compound & symmetry & functional & remark & result & lab value \\
\hline
Li5O8V3 & P212121, #19 & r²SCAN+U & - & largest local moment 1.40 Bohr magnetons; saturation magnetisation μ_0M_s 0.00 T; energy of the lowest non-ferromagnetic order relative to the ferromagnetic state -9 meV per magnetic atom & - \\
BeGdSi & I41md, #109 & r2SCAN meta-GGA & - & largest local moment 7.19 Bohr magnetons; saturation magnetisation μ_0M_s 1.65 T; abs(P(EF)) 45 %; energy of the lowest non-ferromagnetic order relative to the ferromagnetic state 4 meV per magnetic atom & - \\
Fe5Li3S8 & P-42m, #111 & r²SCAN+rVV10 & the magnetic order is undecided & largest local moment 3.37 Bohr magnetons; saturation magnetisation μ_0M_s 0.00 T & - \\
Co2Cs5O8 & Immm, #71 & r²SCAN+U & - & largest local moment 2.86 Bohr magnetons; saturation magnetisation μ_0M_s 0.00 T; energy of the lowest non-ferromagnetic order relative to the ferromagnetic state -119 meV per magnetic atom & - \\
Cl4MnSr & P21/c, #14 & r²SCAN+U & - & largest local moment 4.48 Bohr magnetons; saturation magnetisation μ_0M_s 0.00 T; energy of the lowest non-ferromagnetic order relative to the ferromagnetic state -14 meV per magnetic atom & - \\
Cl6MnRe & R3, #146 & r²SCAN+U & - & largest local moment 4.48 Bohr magnetons; saturation magnetisation μ_0M_s 0.00 T; energy of the lowest non-ferromagnetic order relative to the ferromagnetic state -11 meV per magnetic atom & - \\
GdMg6Rh3 & P6/mmm, #191 & r2SCAN meta-GGA & - & largest local moment 7.46 Bohr magnetons; saturation magnetisation μ_0M_s 0.00 T; abs(P(EF)) 0.0 %; energy of the lowest non-ferromagnetic order relative to the ferromagnetic state -6 meV per magnetic atom & - \\
CoBeB & I4mm & r2SCAN meta-GGA & the magnetic order is undecided & largest local moment 0.22 Bohr magnetons; saturation magnetisation μ_0M_s 0.10 T; abs(P(EF)) 54 %; energy of the lowest non-ferromagnetic order relative to the ferromagnetic state 1.2 meV per magnetic atom & - \\
NiSeO4 (nickel selenate) & Cmcm, #63 & PBE+U & - & largest local moment 1.73 Bohr magnetons; saturation magnetisation μ_0M_s 0.00 T; energy of the lowest non-ferromagnetic order relative to the ferromagnetic state -11 meV per magnetic atom & - \\
MnFe2O4 (manganese ferrite) & Ima2, #46 & r²SCAN+U & - & largest local moment 4.12 Bohr magnetons; saturation magnetisation μ_0M_s 0.00 T; energy of the lowest non-ferromagnetic order relative to the ferromagnetic state -234.8 meV per magnetic atom & MnFe2O4 (Fd-3m): saturation magnetisation 0.49 T (298 K); MnFe2O4 (spinel, Fd-3m): ordered moment 4.6 μB (for Mn, 4.2 K, tetrahedral A-site average, about 81% Mn, rest Fe, neutron diffraction) \\
Mn2O9Ta2 & C2/m, #12 & r²SCAN+U & the magnetic order is undecided & largest local moment 2.59 Bohr magnetons; saturation magnetisation μ_0M_s 0.50 T; energy of the lowest non-ferromagnetic order relative to the ferromagnetic state 0.0 meV per magnetic atom & - \\
FeHfO3 & Pnma, #62 & r²SCAN+U & - & largest local moment 3.37 Bohr magnetons; saturation magnetisation μ_0M_s 0.00 T; energy of the lowest non-ferromagnetic order relative to the ferromagnetic state -12 meV per magnetic atom & - \\
Cr3O10V2 & P21, #4 & r²SCAN+U & - & largest local moment 2.23 Bohr magnetons; saturation magnetisation μ_0M_s 0.63 T; energy of the lowest non-ferromagnetic order relative to the ferromagnetic state 3 meV per magnetic atom & - \\
Mn3NiSi & Cm, #8 & r2SCAN meta-GGA & - & largest local moment 3.47 Bohr magnetons; saturation magnetisation μ_0M_s 0.62 T; abs(P(EF)) 48 %; energy of the lowest non-ferromagnetic order relative to the ferromagnetic state -130 meV per magnetic atom & - \\
BrClEu2F2 & Pmma, #51 & r2SCAN meta-GGA & the magnetic order is undecided & largest local moment 6.78 Bohr magnetons; saturation magnetisation μ_0M_s 1.33 T; energy of the lowest non-ferromagnetic order relative to the ferromagnetic state 0.0 meV per magnetic atom & - \\
cubic barium cobaltite & - & r²SCAN+U & - & largest local moment 2.58 Bohr magnetons; saturation magnetisation μ_0M_s 0.59 T; abs(P(EF)) 23 %; energy of the lowest non-ferromagnetic order relative to the ferromagnetic state 11 meV per magnetic atom & BaCoO3 (P63/mmc): ordered moment 0.53 μB (for Co, by neutron diffraction, on a powder) \\